Computed values

## tetragonal LaCuOSe (lanthanum copper oxyselenide) in P4/nmm, -1% (110) biaxial strain
MACE-MPA-0 (machine-learned potential) results
strain energy per atom: 1.396 meV atom⁻¹
mean in-plane stress (negative in compression): -1.218 GPa

## orthorhombic NiSi (nickel monosilicide) in Pmmn, -1.5% axial strain in the [001] direction
DFT-r2SCAN results
volume per atom: 11.3 A^3/atom
observed: unstrained NiSi (Pnma): volume 12.10 Å³/atom (diffraction)

## tetragonal ordered Ge0.125Si0.875 in P-4m2
DFT-PBEsol results
G_VRH: 60.02 GPa
Hill-averaged Young's modulus: 146.8 GPa
single-crystal elastic constant C11: 176.9 GPa
single-crystal elastic constant C12: 31.15 GPa
single-crystal elastic constant C13: 57.95 GPa

## rhombohedral Mn2RuNbO6 in R3
DFT-PBEsol results
remark: not the ground state
magnetic moment per atom: 0.90 μ_B/atom